Calculated properties

Crystal & Space group & System & Method & Remark & Result & lab value \\
\hline
monoclinic Pt2Pd3Zn2 & C2/m & (100) surface plane, 13.1 Å film & DFT (r2SCAN) & - & work function 4.8 eV & - \\
orthorhombic Y4SeS3 & Cmmm & - & DFT (r2SCAN) & - & lattice constant a 7.919 Å; lattice constant b 11.18 Å; lattice constant c 3.948 Å; density 5.043 g/cm³; mean distance to the nearest neighbour 2.740 Å; mean distance from Se to its 6 nearest neighbours 2.908 Å & - \\
trigonal CdBiSb & P3m1 & - & DFT (PBEsol) & - & volume 29 Å³ per atom & - \\
Sr3RuSb2O6 & P-3m1 & - & MACE-MPA-0 (machine-learned potential) & - & formation energy -1.8 eV per atom & - \\
tetragonal Nb4VGe3 & I4/mcm & (100) surface plane, 10.0 Å film & DFT (PBEsol) & - & density of states within about 0.2 eV of the Fermi level 0.835 states/eV per atom & - \\
IrSn2 & Fm-3m & (311) surface, 3.8 Å film & DFT (r2SCAN) & - & mean distance to the nearest neighbour 2.567 Å; distance between the film's outermost nuclei 3.265 Å; shortest distance between two atoms 2.567 Å & - \\
trigonal Zr4S7Se & P3m1 & substitutional Ta impurity at the Zr site (site 2 of 4), 1 in 12 & rev-vdW-DF2 & - & calculated gap between filled and empty levels 0.000 eV & - \\
tetragonal Pt5Ag & P4/mmm & (110) surface plane, 3.9 Å film & DFT (PBEsol) & - & density of states within about 0.2 eV of the Fermi level 1.426 states/eV per atom & - \\
orthorhombic Sr2Zn3 & Cmce & (110) surface plane, 9.9 Å film & DFT (PBEsol) & - & work function 2.7 eV & - \\
orthorhombic Ca3ZnCd3 & Imm2 & - & optB88-vdW & - & formation energy -0.4 eV per atom & - \\
tetragonal V3Mo5 & P4/mmm & substitutional Ti impurity at the vanadium site (site 1 of 2), 1 in 12 & hybrid DFT (HSE06) & - & substitution energy 0.2 eV & - \\
CaV3Sb4 & Fmmm & Ge substituting for Sb (6-fold site), 1 in 16 & optPBE-vdW & - & density of states within about 0.4 eV of the Fermi level 0.752 states/eV per atom & - \\
silicon monophosphide (SiP) & - & free-standing 2D crystal & hybrid DFT (HSE06) & - & calculated widest gap near the Fermi level 2.381 eV; calculated gap between filled and empty levels 2.381 eV & - \\
TlHBr2 & I4/mcm & - & DFT (PBEsol) & - & electron effective mass 0.27 electron masses & - \\
monoclinic Tl4ZrS4 & C2/m & substitutional Ca impurity at the Tl site (4-fold site), 1 in 12 & rVV10 & - & substitution energy -1.8 eV & - \\
WPt2 & Immm & Be substituting for Pt, 1 in 18 & DFT (PBEsol) & - & density of states within about 0.4 eV of the Fermi level 0.515 states/eV per atom & - \\
monoclinic W2S3Te & C2/m & free-standing 2D crystal, 4 layers & HSE06+D3(BJ) & - & calculated smallest direct gap 1.874 eV; hole mass (harmonic mean over directions) 0.634 m_e & - \\
trigonal B3P2As & P3m1 & (11-20) surface plane, 6.5 Å film & hybrid DFT (HSE06) & - & electron affinity 4.8 eV & - \\
Mg2Cd3Se2Te3 & Cm & (010) surface, 8.9 Å film & BEEF-vdW & doubtful: it includes the strain energy of another functional's geometry & surface energy 0.3 J/m² & - \\
Mg2AgInS4 & Cm & (010) surface, 6.1 Å film & hybrid DFT (HSE06) & - & electron affinity 3.9 eV & - \\
orthorhombic lead tetroxide (Pb3O4) & Pbam & substitutional Bi impurity at the Pb site (site 1 of 2), 1 in 12 & TPSS & doubtful: the moment doesn't fit the electron count, so bands are partly filled on this k-mesh & net spin moment of the cell 0.896 μB; largest spin moment on one atom 0.140 μB & - \\
InAl3As4 & P3m1 & (11-20) surface, 10.2 Å film & DFT (r2SCAN) & - & surface energy 0.7 J/m² & - \\
BaFe2Al9 & P6/mmm & - & DFT (PBEsol) & - & lattice constant a 7.941 Å; lattice constant c 3.895 Å & a = 8.013, c = 3.934 Å (single crystal, 295 K, single-crystal XRD) \\
monoclinic Ti8C2N & C2/m & (001) surface plane, 9.0 Å film & AM05 & doubtful: it includes the strain energy of another functional's geometry & surface energy 2.1 J/m² & - \\
orthorhombic CoVO4 & Cmcm & - & hybrid DFT (HSE06) & - & calculated widest gap near the Fermi level 3.126 eV; calculated gap between filled and empty levels 3.126 eV & - \\
LaFe3B4O12 & R32 & neutral Fe vacancy, 40-atom cell & DFT (PBEsol) & not the ground state & net spin moment of the cell 21.94 μB; largest spin moment on one atom 3.791 μB & - \\
orthorhombic WRh2 & Fmmm & - & DFT (PBEsol) & doubtful: it relaxed to a cell whose proportions differ from the given one's by over 8% & calculated band gap 0.0 eV & - \\
TaTi2Mo5 & Fmmm & - & hybrid DFT (HSE06) & - & density of states within about 0.4 eV of the Fermi level 0.787 states/eV per atom & - \\
2Ha-tantalum(IV) selenide & - & substitutional I impurity at the Se site, 1 in 16 & HSE06+D3(BJ) & doubtful: the cells may differ in a second way, such as a distortion that only some of them made, so their differences needn't come from the stated change & density of states within about 0.4 eV of the Fermi level 0.378 states/eV per atom & - \\
Sr2FeReO6 & I4/m & - & r2SCAN+rVV10 & doubtful & density of states within about 0.4 eV of the Fermi level 0.223 states/eV per atom; spin polarisation near the Fermi level -99.61 %; largest spin moment on one atom 3.851 μB & - \\
rhombohedral Mg5ZnSc3As6 & R3 & - & HISS & doubtful: it includes the strain energy of another functional's geometry & energy of mixing from Mg2ScAs2 and Zn2ScAs2 in the P-3m1 structure -4.594 meV/atom & - \\
D88 pentatitanium trisilicide & - & substitutional Pt impurity at the Si site, 1 in 12 & AM05 & doubtful: it includes the strain energy of another functional's geometry & substitution energy 0.8 eV & - \\